r²SCAN predicts that half-Heusler LiMgBi (F-43m) has a crystal density of 5.13 g/cc and an atomisation energy per atom of 2.40 eV atom⁻¹.
the Bethe-Salpeter equation (on r²SCAN's bands) gives RbSrCl3 (Pm-3m) a Bethe-Salpeter binding energy E_b of the first singlet exciton of 1.008 eV, an energy of the first bright exciton relative to the lowest singlet exciton of 0.000 meV, a first bright exciton's total oscillator strength of 8.01 per nm³, a polarization-maximized oscillator strength of the lowest bright excitonic transition of 8.0 per nm³ and an exciton singlet–triplet splitting of 149.3 meV.
linear response in r²SCAN predicts that La2Pt (Pnma) has an electron-phonon coupling strength of 0.93.
r²SCAN predicts that chalcopyrite CuInTe2 has a volume per atom of 30.3 Å³ per atom. Experiment gives CuInTe2 (I-42d) a volume of 29.33 Å³/atom (diffraction).
TASK gives Li2P2S6 (C2/m) a TASK-calculated energy separation between the lowest direct gap and the fundamental gap of 0.37 eV.
r²SCAN+rVV10 predicts that LiY2Ru2I3 (P21/m) has a computed bandgap of 0.00 eV.
r²SCAN predicts that Bi4Re2O13 (P21) has an electronic dielectric constant of 4.14, a min. optical phonon freq. (Γ point) of 28 cm-1 and a highest optical phonon frequency for q → 0 including the nonanalytic term of 992 cm-1.
r²SCAN predicts that Tc4Rh3B2C2 (Fmmm) has a net magnetization of 0.00 μB per atom.
linear response in PBEsol gives LiN (Pmmm) an electron-phonon coupling strength of 0.29.
r²SCAN+rVV10 gives CsBi2ClF6 (C2/m) a crystal density of 6.40 g/cc, an E_compound − E_competing phases of 43 meV atom⁻¹ and an atomisation energy per atom of 3.82 eV atom⁻¹.
HSE06 predicts that WO3 (Cmcm) has a computed bandgap of 2.76 eV. Experimentally, WO3 (P21/c) has a band gap of 2.7 eV.
r²SCAN, from the optical spectrum predicts that YMgAl (P-62m) has a Drude plasma energy ħω_p of 1.82 eV.
r²SCAN+rVV10 predicts that NaCl-type TlBr (remark: without LO-TO splitting) has a highest-frequency Γ mode without LO–TO splitting of 64 cm-1. In experiments on TlBr (Pm-3m), the zone-centre TO phonon is 43 cm⁻¹ (table mostly at 300 K).
r²SCAN+rVV10 gives CaGa2As2 (R-3m) an electron effective mass of 0.23 m0.
PBEsol predicts that CoO2H (R-3m) has a crystal density of 5.07 g/cc. Experiment gives it a density of 4.72 g/cm³.
r²SCAN predicts that MgPdSe (F-43m) has a net magnetization of 0.00 μB per atom.